Simulation summary

With PBEsol, we obtain for In2Ga2AlP5 [Cm, No. 8] ((010) in-plane biaxial strain of -1%) a calculated minimum direct energy gap of 1.469 eV.

With HSE06@PBE, we obtain for BiAlO3 [R3m] a calculated minimum direct energy gap of 4.098 eV.

With revPBE, we obtain for YSc2InN4 [I4/mmm, No. 139] (uniaxially strained by +2.25% along [100], zero transverse strain) a calculated minimum direct energy gap of 0.711 eV.

With HSE06, we obtain for CdZn5S3Se3 [P3m1] a calculated minimum direct energy gap of 2.230 eV.

Calculations on BaCu2O2 [I41/amd] (-4.5% biaxial strain in the (100) plane, other dimensions held) with LDA+U yield a calculated minimum direct energy gap of 1.295 eV.

Calculations on Ti2SnGeO8 [Cmm2, No. 35] with HSE06 yield a calculated minimum direct energy gap of 3.299 eV.

Calculations on LiSbO3 [R-3, No. 148] with HSE06 yield a calculated minimum direct energy gap of 4.875 eV.

Calculations on GaAl2N3 [P3m1, No. 156] ((10-10) in-plane biaxial strain of -0.75%) with HSE06@PBE yield a calculated minimum direct energy gap of 4.404 eV. Measurements on GaAl2N3 (alloy, P63mc) find a band gap of 4.87 eV (film, optical transmittance and reflectance).

With PBE, we obtain for In2GaAlP4 [P-4m2, No. 115] a calculated minimum direct energy gap of 1.136 eV.

Calculations on NaLi2Sb [Fm-3m, No. 225] with PBE+D4 yield a calculated minimum direct energy gap of 1.783 eV.

Calculations on LaBiSc2O6 [R32] with SCAN yield a calculated minimum direct energy gap of 2.045 eV.

With PBE, we obtain for SrCaSn2O6 [P4/mmm, No. 123] a calculated minimum direct energy gap of 2.201 eV.